formula; symmetry; system; functional; remark; result; observed
tetragonal BeAg2I4; I-42m, tetragonal; (101)-oriented surface, 5.6 Å thick; HISS; -; ionization energy 7.0 eV; -
monoclinic WTlOBr4; C2/m, monoclinic; neutral bromine-site vacancy (site 1 of 2), 28-atom supercell, referenced to the pure elements; HSE; doubtful: it includes the strain energy of another functional's geometry; defect formation energy 2.0 eV; -
LaAsO4; I41/a; Sb substituting for As, 1 in 10; HSE; doubtful: two programs disagree under PBEsol; ΔE_sub 0.8 eV; -
tetragonal Y2Pd5Ge2; P4/mmm, tetragonal; -; GGA-PBEsol; -; density of states within about 0.4 eV of the Fermi energy 0.372 states/eV per atom; -
V2Ni3; Cmcm; -; PBEsol+DMFT; -; "maximum dynamically screened moment of a d shell in the paramagnetic state 0.604 Bohr magnetons; maximum instantaneous local moment of a d shell 1.996 Bohr magnetons; effective mass enhancement 1.647"; -
monoclinic Ba2CN2Br2; C2/m, monoclinic; (010)-oriented surface, 6.9 Å thick; HSEsol; -; ionization energy 5.3 eV; -
tetragonal Pb4GeSe5; I4, tetragonal; (100)-oriented surface, 9.5 Å thick; HSE; -; calculated min. direct gap 1.653 eV; bulk Pb4GeSe5 (alloy, Fm-3m): band gap 0.35 eV (300 K)
rhombohedral RuTlF6; R-3m, rhombohedral; (11-20)-oriented surface, 3.9 Å thick; HSE; -; electron affinity (EA) 5.8 eV; -
Ta3W3B4; Cm; Cl substituting for B (site 1 of 3), 1 in 12; GGA-PBEsol; -; ΔE_sub 5.2 eV; -
triclinic SrMg5SeS5; P1, triclinic; -; PET-OMAD-S (machine-learned potential); -; ΔE_f -1.5 eV atom⁻¹; -
rhombohedral NaGdSe2; R-3m, rhombohedral; (11-20)-oriented surface, 4.1 Å thick; HSE; -; calculated energy band gap 3.4 eV; -
W3Si5C8; Cm; neutral W vacancy (site 2 of 3), 32-atom cell; vdW-DF; doubtful: the average over energy may be far from the value at the Fermi level itself, and can even change the other way; density of states within about 0.4 eV of the Fermi energy 0.186 states/eV per atom; -
orthorhombic Cd3HgSe4; Pmc2_1, orthorhombic; neutral mercury self-interstitial, 32-atom supercell; HSE; -; maximum atomic displacement in the host lattice 0.205 angstrom; -
Ga3NPAs; Imm2; (100) surface, 5.5 Å film; GGA-PBEsol; -; electron affinity (EA) 4.7 eV; -
InGaSSe; R3m; neutral In vacancy (next to 1 Ga and 3 S), 32-atom cell; HSE06+D3(BJ); -; "calculated widest band gap in the vicinity of the Fermi level 1.230 eV; calculated highest occupied to lowest unoccupied eigenvalue gap 0.000 eV; net spin magnetisation per cell 1 Bohr magnetons; max. atomic spin moment m_s 0.168 Bohr magnetons"; -
cubic TaMn; Pm-3m, cubic; -; r2SCAN+rVV10; -; "density of states within about 0.2 eV of the Fermi energy 0.218 states/eV per atom; average Fermi velocity 7.243 10⁵ m/s"; -